DFT results

| formula | symmetry | case | method | remark | result | experiment |
|---|---|---|---|---|---|---|
| IrCuAl4 | I422 | - | PBE | - | volume 15.4 Å³/atom | - |
| ordered W0.5Mo0.5Al5 | P312 | point defect Cd_Al (site 5 of 5), on 1 of 40 sublattice sites | PET-OMat-S (machine-learned potential) | - | substitution energy 1.38 eV | - |
| BeCdSn2P4 (100) | I-4 | t_film = 8.5 Å | PBE | - | surface energy 0.72 J/m2 | - |
| WS2 | P63/mmc | two-dimensional structure, thickness of 2 layers | HSE06 | - | ionization energy 5.70 eV | WS2 (R3m): ionisation energy 5.74 eV (film, 1 layer) |
| rock-salt BaSe (001) | - | t_film = 16.4 Å | PBEsol | - | mean distance to the nearest neighbour 3.239 Å; distance between the film's outermost nuclei 13.07 Å; shortest distance between two atoms 3.211 Å | - |
| Hf2Mo2CN | Cmmm | (100) surface, 10.4 Å film | PBE | - | calculated band gap 0.00 eV | - |
| Mn3Co2IrGe6 | Cmmm | - | WC | - | density of states within about 0.4 eV of the Fermi level 0.631 states/eV per atom; spin polarisation near the Fermi level 5.27 %; largest spin moment on one atom 1.916 μB | - |
| MgZnGe4O10 | Amm2 | - | r²SCAN | - | shear modulus (Hill average) 76.37 GPa; Young's modulus (Hill average) 202.5 GPa; highest zone-centre vibration of the computed cell 864.1 cm⁻¹; energy of mixing from MgGe2O5 and ZnGe2O5 in the Cmcm structure 0.328 meV/atom; Poisson's ratio (Hill average) 0.325; longitudinal speed of sound in a polycrystal 7.477 km/s | - |
| CsRbMg2Br3I3 | P-6m2 | - | BLYP+D3 | - | elastic constant C33 49.01 GPa; elastic constant C44 6.08 GPa; highest zone-centre vibration of the computed cell 286.6 cm⁻¹; Poisson's ratio (Hill average) 0.290; longitudinal speed of sound in a polycrystal 2.932 km/s; transverse speed of sound in a polycrystal 1.595 km/s | - |
| TaMoCuAl5 | P4/mmm | point defect Ga_Al (next to 6 Al, 2 Cu, 2 Mo and 2 Ta), on 1 of 20 sublattice sites | PBEsol | - | density of states within about 0.4 eV of the Fermi level 0.361 states/eV per atom | - |
| Fe3CoPtNi | P3m1 | (11-20) surface, 7.9 Å film | LDA | - | net moment 1.75 μB/atom | - |
| HfSc3N4 | Pm-3m | - | PET-MAD-S 1.6 (machine-learned potential) | - | volume 11.3 Å³/atom | - |
| NiO | Fm-3m | Al substituting for Ni, 25% Al | PBEsol | not the ground state | density of states within about 0.4 eV of the Fermi level 0.691 states/eV per atom | - |
| Ta2CN (11-20) | P3m1 | t_film = 9.7 Å | PBEsol | - | mean distance to the nearest neighbour 2.019 Å; distance between the film's outermost nuclei 8.211 Å; shortest distance between two atoms 1.970 Å | - |
| wurtzite AlN (11-20) | - | t_film = 6.3 Å | r²SCAN | - | calculated band gap 3.27 eV | bulk AlN (P63mc): band gap 6.0 eV (direct) |
| ZrTiSe4 | P2/m | sheet, 3 layers | PBE+D3(BJ) | - | work function 5.36 eV | - |